## HfVNb2N4 (space group No. 187)
PET-MAD-S 1.6 (machine-learned potential) results
elastic constant C44: 154.8 GPa
Poisson's ratio (Hill average): 0.220
longitudinal speed of sound in a polycrystal: 7.265 km/s
transverse speed of sound in a polycrystal: 4.351 km/s
elastic Debye temperature: 657.5 K

## SrCdGe (space group No. 187)
PET-OMat-S (machine-learned potential) results
elastic constant C44: 17.60 GPa
Poisson's ratio (Hill average): 0.263
longitudinal speed of sound in a polycrystal: 3.586 km/s
transverse speed of sound in a polycrystal: 2.034 km/s
elastic Debye temperature: 220.9 K

## WGeV (space group No. 107)
SevenNet-l3i5 (machine-learned potential) results
elastic constant C44: 59.43 GPa
Poisson's ratio (Hill average): 0.384
longitudinal speed of sound in a polycrystal: 4.448 km/s
transverse speed of sound in a polycrystal: 1.929 km/s
elastic Debye temperature: 265.2 K

## In3AlAs4 (space group No. 115)
DFT-PBEsol results
elastic constant C44: 37.82 GPa
Poisson's ratio (Hill average): 0.290
Vickers hardness (empirical estimate): 4.322 GPa
longitudinal speed of sound in a polycrystal: 4.315 km/s
transverse speed of sound in a polycrystal: 2.345 km/s
elastic Debye temperature: 260.4 K

## CuTaW2 (space group P4mm)
EAM (force field) results
remark: doubtful: it relaxed to a cell whose proportions differ from the given one's by over 8%
elastic constant C44: 113.8 GPa
Poisson's ratio (Hill average): 0.300
longitudinal speed of sound in a polycrystal: 4.534 km/s
transverse speed of sound in a polycrystal: 2.425 km/s
elastic Debye temperature: 323.2 K

## HfTaC2 (space group No. 164)
SevenNet-l3i5 (machine-learned potential) results
elastic constant C44: 103.5 GPa
Poisson's ratio (Hill average): 0.273
longitudinal speed of sound in a polycrystal: 5.990 km/s
transverse speed of sound in a polycrystal: 3.345 km/s
elastic Debye temperature: 477.2 K

## indium(III) nitride (InN), ε_biax = +4.5% in the (0001) plane
DFT-PBEsol results
elastic constant C44: 54.78 GPa
energy relative to the unstrained cell: 43.48 meV/atom
mean in-plane stress, positive in tension: 9.645 GPa
Poisson's ratio (Hill average): 0.281
longitudinal speed of sound in a polycrystal: 5.096 km/s
transverse speed of sound in a polycrystal: 2.813 km/s
lab value: InN (P63mc): C44 55 GPa (film, grazing-incidence inelastic x-ray scattering)

## molybdenum monophosphide (MoP) (space group No. 109)
PET-OMAD-S (machine-learned potential) results
elastic constant C44: 85.62 GPa
Poisson's ratio (Hill average): 0.320
longitudinal speed of sound in a polycrystal: 6.760 km/s
transverse speed of sound in a polycrystal: 3.475 km/s
elastic Debye temperature: 479.0 K
lab value: MoP (hexagonal WC-type, P-6m2): Debye temperature 573 K (single crystal, calorimetric, specific heat)

## Hf2ZrTiN4 (space group No. 119)
SevenNet-l3i5 (machine-learned potential) results
elastic constant C44: 99.62 GPa
Poisson's ratio (Hill average): 0.293
longitudinal speed of sound in a polycrystal: 6.535 km/s
transverse speed of sound in a polycrystal: 3.536 km/s
elastic Debye temperature: 521.8 K

## LaIrSi3 (space group I4mm)
PET-OMAD-S (machine-learned potential) results
elastic constant C44: 62.82 GPa
Poisson's ratio (Hill average): 0.308
longitudinal speed of sound in a polycrystal: 4.997 km/s
transverse speed of sound in a polycrystal: 2.630 km/s
elastic Debye temperature: 336.2 K
lab value: Debye temperature 385 K (calorimetric)

## B2 PdCa
optB86b-vdW results
elastic constant C44: 29.99 GPa
Drude plasma energy (mean over directions): 4.636 eV
resistivity times mean free path, ρλ (mean over directions): 17.02 10⁻¹⁶ Ω m²
Poisson's ratio (Hill average): 0.339
longitudinal speed of sound in a polycrystal: 4.001 km/s
transverse speed of sound in a polycrystal: 1.975 km/s

## tantalum monophosphide (TaP) (space group No. 187)
PET-OMAD-S (machine-learned potential) results
elastic constant C44: 191.0 GPa
Poisson's ratio (Hill average): 0.260
longitudinal speed of sound in a polycrystal: 5.534 km/s
transverse speed of sound in a polycrystal: 3.150 km/s
elastic Debye temperature: 418.5 K